## BaNiCr3O8 (space group R-3m)
PBE+U results
max. atomic spin moment m_s: 2.210 Bohr magnetons

## CsCu2Br3 (space group Cmcm), +1% [010] uniaxial strain, lateral dimensions fixed
PBE+D3(BJ) results
orientationally averaged effective hole mass (harmonic average): 1.988 m_e

## Te11Se (space group C2), -1% biaxial strain parallel to (001)
PBE results
remark: doubtful: the gap is so narrow that the bands may be crossed or inverted
calculated E_g: 0.04 eV

## ordered Ta0.5Nb0.5P (space group Imm2), +2.4% biaxial strain parallel to (010)
SevenNet-0 (machine-learned potential) results
E(ε) − E(0): 13.32 meV per atom
mean in-plane stress σ_∥ (positive = tensile): 5.271 GPa

## L12-ordered Fe3Pt, +1.2% biaxial strain parallel to (001)
MEAM (force field) results
E(ε) − E(0): 1.372 meV per atom
mean in-plane stress σ_∥ (positive = tensile): 1.358 GPa

## YRu3Si2 (space group P6/mmm)
SCAN results
average DOS within approximately ±0.2 eV of the Fermi level: 0.865 states/eV per atom

## TiGeC2 (space group P6_3mc), +1.6% biaxial strain parallel to (0001)
GW (G0W0 from PBE) results
calculated E_g: 1.63 eV

## ZrGe3O8 (space group Pmmm)
PBE results
atomic volume: 10.7 Å³ per atom

## ordered Ge0.125Si0.875 (space group Amm2), under an applied pressure of 1.5 GPa
PBEsol results
remark: without LO-TO splitting
highest-frequency Γ mode without LO–TO splitting: 508 1/cm

## water (space group P4_2nm), +3.6% [001] uniaxial strain, lateral dimensions fixed
r2SCAN+D3(BJ) results
calculated direct gap E_g,dir: 6.303 eV
lab value: unstrained H2O (ice, P63/mmc): optical gap = 7.4 eV (ultraviolet absorption edge)

## LiScVS4 (space group P2/m), at the lattice parameters of LiScNbS4
PBEsol results
nearest-neighbor distance averaged over all atoms: 2.440 angstrom
average nearest-neighbor distance at the 6-coordinate V site: 2.396 angstrom

## insoluble anhydrite (calcium sulfate), uniaxial strain ε = +0.8% along [100]
r²SCAN results
calculated E_g: 6.90 eV

## SiCO4 (space group P21), +2.4% biaxial strain in the (010) plane
r²SCAN results
d_max from C to its first coordination shell: 1.393 angstrom
out-of-plane strain ε_⊥ for the (010) orientation: -0.407 %

## HfZr2N3 (space group P-6m2), +0.5% biaxial strain parallel to (0001)
PBEsol results
atomic volume: 11.7 Å³ per atom

## SrMg2Al2 (space group Cm)
PET-OMat-S (machine-learned potential) results
remark: without LO-TO splitting
highest-frequency Γ mode without LO–TO splitting: 333 1/cm

## bcc gold
PBE results
average DOS within approximately ±0.2 eV of the Fermi level: 0.294 states/eV per atom
average Fermi velocity: 13.67 10⁵ m/s
C11: 128.6 GPa
C12: 138.1 GPa
C44: 54.41 GPa

## 3C-SiC (space group F-43m), at 10 GPa
non-SCC DFTB (tight binding) results
atomic volume: 10.1 Å³ per atom
lab value: SiC (F-43m) at ambient pressure: volume = 10.35 Å³/atom (diffraction)

## AgLi2N (space group P4/mmm)
PBEsol results
ΔH_f: -0.14 eV per atom

## Ti3MoN2 (space group Imm2)
MACE-MPA-0 (machine-learned potential) results
atomic volume: 12.5 Å³ per atom

## Na2ZnNbO4 (space group P-6m2)
PBE results
ΔH_f: -1.79 eV per atom

## In2AlN3 (space group Cmc2_1), uniaxial strain ε = -3% along [010]
PBEsol results
d_max from In to its first coordination shell: 2.159 angstrom
average lateral strain: 0.911 %

## magnesium orthogermanate (space group P-3m1), uniaxial strain ε = +1.6% along [11-20]
rigid-ion Morse (force field) results
atomic volume: 11.5 Å³ per atom
lab value: unstrained Mg2GeO4 (Fd-3m): volume = 10.01 Å³/atom (diffraction)

## Na2H3CO4F (space group P2_1/m)
PBEsol results
remark: doubtful
orientationally averaged effective hole mass (harmonic average): 5.335 m_e

## ordered In0.75Ga0.25Te, isolated sheet, in-plane ε_xx = ε_yy = +1.5%
PBE results
nearest-neighbor distance averaged over all atoms: 2.771 angstrom
thickness between the outermost atoms: 5.494 angstrom
min. In–1NN distance: 2.664 angstrom
d_max from In to its first coordination shell: 2.914 angstrom

## 1T-hafnium diselenide, +3% biaxial strain parallel to (0001)
PBE+D3(BJ) results
remark: without LO-TO splitting
highest-frequency Γ mode without LO–TO splitting: 205 1/cm

## Ga5AlP3As3 (space group Cm)
PBEsol results
lattice constant a: 17.08 angstrom
length of lattice vector b: 3.929 angstrom
lattice constant c: 7.862 angstrom
mass per unit volume: 4.484 g/cc
nearest-neighbor distance averaged over all atoms: 2.382 angstrom
angle between the a and c axes of the conventional cell: 103.3 deg

## ScGaAl2N4 (space group P4/mmm)
PET-OMat-S (machine-learned potential) results
G_H: 156.6 GPa
Hill Young's modulus E_H: 377.6 GPa
C11: 437.5 GPa
C12: 34.53 GPa
C13: 154.0 GPa
C33: 369.5 GPa

## Ta4MoC5 (space group R-3m), -1.5% biaxial strain parallel to (10-10)
CHGNet 0.3.0 (machine-learned potential) results
atomic volume: 11.0 Å³ per atom

## ordered MoS1.5Te0.5 (space group P3m1), uniaxial strain ε = +0.75% along [0001]
PET-OMat-S+D3(BJ) (machine-learned potential) results
E(ε) − E(0): 0.185 meV per atom
σ (uniaxial, tension positive): 0.404 GPa

## Bi2TiAlO6 (space group P4/mmm), under an applied pressure of 3 GPa
r²SCAN results
lattice constant a: 3.847 angstrom
lattice constant c: 7.663 angstrom
mass per unit volume: 8.622 g/cc
nearest-neighbor distance averaged over all atoms: 2.046 angstrom
min. Al–1NN distance: 1.860 angstrom
d_max from Al to its first coordination shell: 1.923 angstrom

## ordered Hf0.5Ti0.5Cl4 (space group P2), uniaxial strain ε = +1.5% along [001]
HSE06 results
calculated direct gap E_g,dir: 3.708 eV

## CuAu-I ordered In0.5Ga0.5As
PET-MAD-S 1.6 (machine-learned potential) results
ΔH_f: -0.39 eV per atom